DFT results

When TiVO3 (R3c) is calculated with PET-OMat-S (machine-learned potential) (remark: not the ground state), the V/N is 10.9 Å³/atom.
When SnMoS2Se2 (P3m1) is calculated with rVV10, the enthalpy of formation is -0.35 eV atom⁻¹.
When α-quartz SiO2 (P3221) is calculated with MACE-MPA-0 (machine-learned potential), the G_VRH is 42.37 GPa, the polycrystalline Young's modulus (Hill) is 90.56 GPa, the C11 is 86.01 GPa, the C12 is 1.30 GPa, the C13 is 12.15 GPa and the C33 is 93.15 GPa. Experimentally, it has a shear modulus of 44.3 GPa (295 K, Voigt-Reuss-Hill average of measured elastic constants), a Young's modulus of 95.6 GPa (single crystal, Hill average of measured single-crystal constants), a C11 of 86.6 GPa (α-quartz, single crystal, approximately constant field), a C12 of 7 GPa (α quartz, single crystal), a C13 of 11.91 GPa (quartz, trigonal, single crystal, 298 K) and a C33 of 107.2 GPa (alpha quartz, single crystal).
When Ga3AlO6 (R3) is calculated with PBEsol, the V/N is 9.6 Å³/atom.
We ran RPBE on CuAu-ordered Al0.5Ga0.5N and found that its theoretical direct gap Eg,dir is 3.044 eV.
When 2H-WSe2 (P63/mmc) is calculated with LDA, the minimum optical phonon frequency ω_min at the Γ point (imaginary modes negative) is 25.32 cm-1.
We ran PBE on ordered Ba0.5Ca0.5Si2 (P2/m) and found that its a-axis lattice constant is 5.209 Å, its lattice constant b is 4.003 Å, its unit-cell parameter c is 6.873 Å, its mass density is 3.358 g/cm³, its mean nearest-neighbour (NN) spacing is 2.654 Å and its conventional unit-cell parameter β is 91.06 °.
We ran PBE on SiSn (F-43m) and found that its V/N is 27.9 Å³/atom.